First-principles data

According to hybrid DFT (HSE06), chalcopyrite silver gallium ditelluride has a lattice parameter a of 6.374 Å, a c lattice constant of 12.15 Å, a mass per unit volume of 5.824 g cm⁻³, a ⟨dNN⟩ of 2.681 Å, a shortest bond length from Te to its first coordination sphere of 2.642 Å and a maximum first-shell bond length around tellurium of 2.797 Å. Experimentally, it has a = 6.301, c = 11.96 Å (chalcopyrite, 298 K) and a density of 6.05 g/cm³ (chalcopyrite, X-ray).
According to DFT (PBEsol), tetragonal GdYIn2Al4 (space group P4/mmm) has a lattice parameter a of 4.378 Å, a c lattice constant of 8.574 Å, a mass per unit volume of 5.899 g cm⁻³ and a ⟨dNN⟩ of 3.063 Å.
At the DFT (PBEsol) level, Cr2Co3 (space group I4/mmm) (at 20 GPa) shows a lattice parameter a of 2.392 Å, a c lattice constant of 16.97 Å, a mass per unit volume of 9.606 g cm⁻³, a ⟨dNN⟩ of 2.389 Å, a shortest bond length from Cr to its first coordination sphere of 2.392 Å and a maximum first-shell bond length around chromium of 2.402 Å.
At the DFT (r2SCAN) level, Co3AgCu2 (space group P3m1) shows a lattice parameter a of 2.577 Å, a c lattice constant of 12.80 Å, a mass per unit volume of 9.288 g cm⁻³ and a ⟨dNN⟩ of 2.500 Å.
At the DFT (r2SCAN) level, tetragonal Fe4AlSi3 (space group P4/mmm) shows a lattice parameter a of 3.885 Å, a c lattice constant of 5.505 Å, a mass per unit volume of 6.687 g cm⁻³, a ⟨dNN⟩ of 2.369 Å, a shortest bond length from Al to its first coordination sphere of 2.404 Å and a maximum first-shell bond length around aluminum of 2.404 Å.
At the DFT (PBEsol) level, trigonal IrPt4Ag3 (space group P3m1) (ε_biax = +1.5% in the (0001) plane) shows a lattice parameter a of 2.797 Å, a c lattice constant of 18.49 Å, a mass per unit volume of 17.18 g cm⁻³, a ⟨dNN⟩ of 2.774 Å, a shortest bond length from Ag to its first coordination sphere of 2.797 Å and a maximum first-shell bond length around silver of 2.881 Å.
According to DFT (PBEsol), trigonal Sc2N3 (space group P-3m1) (remark: doubtful) has a lattice parameter a of 3.463 Å and a c lattice constant of 5.456 Å.
At the DFT (r2SCAN) level, monoclinic Y4ZnPdAu2Al8 (space group Cm) shows a lattice parameter a of 8.768 Å, a b-axis length of 13.59 Å, a c lattice constant of 5.580 Å, a mass per unit volume of 6.183 g cm⁻³, a ⟨dNN⟩ of 2.711 Å and a cell angle beta (conventional cell) of 113.2 °.
At the DFT (r2SCAN) level, monoclinic AlNi (space group C2/m) (ε_biax = -1.5% in the (001) plane) shows a lattice parameter a of 11.35 Å, a b-axis length of 3.891 Å, a c lattice constant of 6.607 Å, a mass per unit volume of 5.753 g cm⁻³, a ⟨dNN⟩ of 2.380 Å and a shortest bond length from Ni to its first coordination sphere of 2.341 Å. Experimentally, unstrained AlNi (Pm-3m) has a density of 5.86 g/cm³.
At the DFT (r2SCAN) level, Cu2ZnGeSTe3 (space group Cm) (-1.2% biaxial strain in the (001) plane) shows a lattice parameter a of 8.131 Å, a b-axis length of 8.204 Å, a c lattice constant of 7.123 Å, a mass per unit volume of 5.750 g cm⁻³, a ⟨dNN⟩ of 2.395 Å and a shortest bond length from Cu to its first coordination sphere of 2.264 Å.
According to hybrid DFT (HSE06), Cu2ZnSnS4 (space group I-42m) has a lattice parameter a of 5.423 Å, a c lattice constant of 10.93 Å, a mass per unit volume of 4.539 g cm⁻³, a ⟨dNN⟩ of 2.338 Å, a shortest bond length from S to its first coordination sphere of 2.322 Å and a maximum first-shell bond length around sulfur of 2.417 Å. Measurements on it find a = 5.427, c = 10.848 Å (kesterite, powder, X-ray diffraction) and a density of 4.54 g/cm³ (kesterite, powder, measured density, not X-ray, direct density measurement).
According to DFT (PBEsol), tetragonal PbB2Se4 (space group I422) has a lattice parameter a of 7.413 Å, a c lattice constant of 5.470 Å, a mass per unit volume of 6.019 g cm⁻³ and a ⟨dNN⟩ of 2.221 Å.
At the DFT (PBEsol) level, PdCrO4 (space group Cmmm) (spins up-up-down) shows a lattice parameter a of 6.260 Å, a b-axis length of 6.325 Å, a c lattice constant of 2.994 Å, a mass per unit volume of 6.230 g cm⁻³ and a ⟨dNN⟩ of 1.878 Å.
According to DFT (r2SCAN), cubic RuPtP (space group F-43m) has a lattice parameter a of 5.573 Å, a mass per unit volume of 12.55 g cm⁻³, a ⟨dNN⟩ of 2.413 Å, a shortest bond length from Pt to its first coordination sphere of 2.413 Å and a maximum first-shell bond length around platinum of 2.413 Å.
According to DFT (PBEsol), D019 Fe3Ga (space group P63/mmc) (ε_biax = -1.5% in the (0001) plane) has a lattice parameter a of 5.017 Å, a c lattice constant of 4.147 Å, a mass per unit volume of 8.716 g cm⁻³, a ⟨dNN⟩ of 2.440 Å, a shortest bond length from Ga to its first coordination sphere of 2.509 Å and a maximum first-shell bond length around gallium of 2.560 Å.
At the DFT (r2SCAN) level, Lu2Sc6SbAs7 (space group Imm2) (-1% uniaxial strain along [010]) shows a lattice parameter a of 7.923 Å, a b-axis length of 11.04 Å, a c lattice constant of 7.921 Å, a mass per unit volume of 6.065 g cm⁻³, a ⟨dNN⟩ of 2.738 Å and a shortest bond length from Sb to its first coordination sphere of 2.828 Å.
At the DFT (PBEsol) level, orthorhombic Fe12GaGe3 (space group Imm2) (ISPIN = 1) shows a lattice parameter a of 5.000 Å, a b-axis length of 7.959 Å, a c lattice constant of 8.660 Å, a mass per unit volume of 9.230 g cm⁻³ and a ⟨dNN⟩ of 2.447 Å.
At the DFT (r2SCAN) level, orthorhombic PdPtSe4 (space group Pca21) shows a lattice parameter a of 6.244 Å, a b-axis length of 12.33 Å, a c lattice constant of 6.222 Å, a mass per unit volume of 8.561 g cm⁻³ and a ⟨dNN⟩ of 2.524 Å.
According to DFT (r2SCAN), orthorhombic BaPdAgBiSb (space group Pma2) (pressure: 3 GPa) has a lattice parameter a of 6.793 Å, a b-axis length of 11.09 Å, a c lattice constant of 6.808 Å, a mass per unit volume of 8.838 g cm⁻³, a ⟨dNN⟩ of 2.892 Å and a shortest bond length from Pd to its first coordination sphere of 2.627 Å.
According to rVV10, C10H10Br2N2 (space group P-1) has a lattice parameter a of 6.141 Å, a b-axis length of 7.326 Å, a c lattice constant of 7.433 Å, a mass per unit volume of 1.901 g cm⁻³, a ⟨dNN⟩ of 1.201 Å and a shortest bond length from C to its first coordination sphere of 1.087 Å. Experiment gives it a = 4.897, b = 7.654, c = 7.971 Å (single crystal, 293 K, single-crystal X-ray diffraction, on the paper's own axes).
At the DFT (r2SCAN) level, tetragonal Sc2TiCu (space group P4/mmm) (uniaxial [001] strain of -1%) shows a lattice parameter a of 3.124 Å, a c lattice constant of 7.726 Å, a mass per unit volume of 4.433 g cm⁻³, a ⟨dNN⟩ of 2.876 Å, a shortest bond length from Sc to its first coordination sphere of 2.813 Å and a maximum first-shell bond length around scandium of 3.124 Å.
According to HSE06+D3, C28H12F4N4O2S2 (space group P-1) (at 4 GPa) has a lattice parameter a of 6.443 Å, a b-axis length of 7.520 Å, a c lattice constant of 11.22 Å, a mass per unit volume of 1.944 g cm⁻³, a ⟨dNN⟩ of 1.232 Å and a shortest bond length from F to its first coordination sphere of 1.325 Å. When C28H12F4N4O2S2 (P-1) is measured, a = 7.971, b = 11.72, c = 7.066 Å (single crystal, 298 K, single-crystal X-ray diffraction, on the paper's own axes).
According to DFT (r2SCAN), cubic AuGeSb (space group F-43m) has a lattice parameter a of 6.548 Å, a mass per unit volume of 9.259 g cm⁻³, a ⟨dNN⟩ of 2.835 Å, a shortest bond length from Au to its first coordination sphere of 2.835 Å and a maximum first-shell bond length around gold of 2.835 Å.
At the DFT (r2SCAN) level, orthorhombic SnPtO4 (space group Cmmm) (ε_biax = +0.75% in the (100) plane) shows a lattice parameter a of 6.523 Å, a b-axis length of 6.649 Å, a c lattice constant of 3.222 Å, a mass per unit volume of 8.978 g cm⁻³, a ⟨dNN⟩ of 2.014 Å and a shortest bond length from Pt to its first coordination sphere of 1.992 Å.